DFT results

At the RPBE level, MnFeCoPt [Pmm2] shows a density of states within about 0.4 eV of the Fermi level of 1.002 states/eV per atom and a largest spin moment on one atom of 2.869 μB. At the HSEsol level, ordered Zn$_{2}$Sn$_{0.5}$Si$_{0.5}$O$_{4}$ [F$\bar{4}$3m] (sheared by +3.6% between the [110] and [001] axes) shows a calculated band gap of 3.1 eV. Experimentally, CdSe (F-43m) has a Young's modulus of 53 GPa (film, on GaSb (211)B substrate, nanoindentation). Experimentally, CdSe (P63mc) has a shear modulus of 15 GPa (polycrystal, 298 K). At the r²SCAN level, sphalerite-type CdSe shows a shear modulus (Hill average) of 15.35 GPa, a Young's modulus (Hill average) of 41.95 GPa, an elastic constant C11 of 63.73 GPa, an elastic constant C12 of 46.65 GPa and an elastic constant C44 of 22.72 GPa. At the GGA-PBEsol level, ordered Zn$_{0.5}$Cd$_{0.5}$SiO$_{3}$ [Cm] ((010) biaxial strain, ε = -0.75%) shows a lattice constant a of 11.45 Å, a lattice constant b of 2.850 Å, a lattice constant c of 5.923 Å, a density of 5.750 g/cm³, a mean distance to the nearest neighbour of 1.818 Å and a shortest distance from Zn to its first shell of neighbours of 1.927 Å. When MnTe (P63/mmc) is measured, the volume is 25.70 Å³/atom (300 K, diffraction). At the r²SCAN level, manganese telluride (MnTe) [I$\bar{4}$m2] shows a volume of 31 Å³ per atom. At the MACE-MPA-0 (machine-learned potential) level, ordered Mg$_{0.2}$Cd$_{0.8}$O [R3m] shows a bulk modulus of 92 GPa. At the HSE level, ordered Sc$_{0.5}$In$_{0.5}$N [P4/mmm] shows a calculated smallest direct gap of 1.540 eV. According to r²SCAN, calcium copper silicide (CaCuSi) [P$\bar{6}$2m] has a density of states within about 0.2 eV of the Fermi level of 0.466 states/eV per atom. According to r²SCAN, TiNb2TaC4 [P2/m] (-0.8% biaxial strain in the (010) plane) has a density of states within about 0.2 eV of the Fermi level of 0.334 states/eV per atom, an energy relative to the unstrained cell of 2.981 meV/atom and a mean in-plane stress, positive in tension of -5.403 GPa. At the GGA-PBEsol level, In4ScAlN6 [P3m1] (at 20 GPa) shows a lattice constant a of 3.332 Å, a lattice constant c of 16.14 Å, a density of 6.585 g/cm³, a mean distance to the nearest neighbour of 1.999 Å, a shortest distance from In to its first shell of neighbours of 2.057 Å and a longest distance from In to its first shell of neighbours of 2.110 Å. At the LDA level, copper thallium gallium sulfide (Cu$_{2}$TlGaS$_{4}$) [I$\bar{4}$] shows an energy of formation of -0.5 eV per atom. According to WC, AsTe [Fm$\bar{3}$m] (+0.8% [111] uniaxial strain) has a calculated band gap of 0.0 eV.